Simulation summary

Calculations on WTiC2 [P-6m2] (on the lattice of WMoC2) with GGA-PBE yield a calculated band gap of 0.0 eV.
With LDA+U, we obtain for 1T-LiTiS2 [P-3m1] a calculated band gap of 0.0 eV.
With LDA, we obtain for half-Heusler ScNiSb (-1.2% uniaxial strain along [001]) a calculated band gap of 0.3 eV. In the lab, unstrained ScNiSb (F-43m) shows a band gap of 0.38 eV (Arrhenius fit of resistivity).
With GLLB-SC, we obtain for CdTe (+0.5% biaxial strain in the (001) plane) a calculated band gap of 1.4 eV. When unstrained CdTe (F-43m) is measured, the band gap is 1.5 eV (single crystal, 300 K, photoacoustic absorption edge).
With PBEsol+D3, we obtain for tetragonal CaC2 (+3% uniaxial strain along [110]) a calculated band gap of 1.0 eV.
Calculations on Ca2ZnAs2 [I4/mmm] with HSE06@PBE yield a calculated band gap of 0.9 eV.
Calculations on MoAu [Pm-3m] with LDA yield a calculated band gap of 0.0 eV.
With GGA-PBE, we obtain for ZnSe (+1% biaxial strain in the (111) plane) a calculated band gap of 1.0 eV. In experiments on unstrained ZnSe (cubic, F-43m), the band gap is 2.67 eV (300 K).
Calculations on antifluorite Na2Se (+3% biaxial strain in the (001) plane) with GW (G0W0 from PBE) yield a calculated band gap of 3.5 eV.
Calculations on zinc blende GaN with HSE06@PBE yield a calculated band gap of 3.0 eV. When it is measured, the band gap is 3.3 eV (cubic).
Calculations on ZrP [Fm-3m] with LDA yield a calculated band gap of 0.0 eV.
Calculations on PbAlGeH [P3m1] (on the lattice of BaAlGeH) with HSE03 yield a calculated band gap of 0.0 eV.
Calculations on AlBNP [P3m1] (+2.4% biaxial strain in the (0001) plane) with GGA-PBE yield a calculated band gap of 1.2 eV.
With WC, we obtain for MgAl2O4 spinel [Fd-3m] a calculated band gap of 5.2 eV.
Calculations on AlB2-type ZrB2 [P6/mmm] (-1.6% biaxial strain in the (11-20) plane) with GGA-PBEsol yield a calculated band gap of 0.0 eV.
Calculations on zinc-blende GaP [F-43m] (-1% biaxial strain in the (111) plane) with GW (G0W0 from PBEsol) yield a calculated band gap of 2.0 eV. When unstrained GaP (zincblende, F-43m) is measured, the band gap is 2.3 eV (300 K).
With GW (G0W0 from PBEsol), we obtain for ScInN2 [P-4m2] (+2.4% uniaxial strain along [001], other dimensions held) a calculated band gap of 2.0 eV.
With GGA-PBEsol, we obtain for ScGaN2 [P-4m2] (on the lattice of ScAlN2) a calculated band gap of 2.1 eV.
With HSE06@PBE, we obtain for NaI [Fm-3m] a calculated band gap of 4.6 eV. When it is measured, the band gap is 5.9 eV (rock salt, mostly low-temperature values).
With HSE06@PBE, we obtain for GaAlN2 [P4/mmm] a calculated band gap of 2.3 eV.
Calculations on Sr2ZnN2 [I4/mmm] (+2.25% biaxial strain in the (001) plane) with HSE06@PBE yield a calculated band gap of 1.8 eV.
Calculations on AlScIn2N4 [R-3m] with LDA yield a calculated band gap of 1.7 eV.
Calculations on wurtzite ZnTe [P63mc] (-3.6% biaxial strain in the (0001) plane, other dimensions held) with GLLB-SC yield a calculated band gap of 2.3 eV. As measured, ZnTe (P63mc) has a band gap of 2.3 eV (nanostructure, micro-photoluminescence of single nanowires at room temperature).
With HSE06@PBE, we obtain for MgZnTe2 [P3m1] a calculated band gap of 2.1 eV.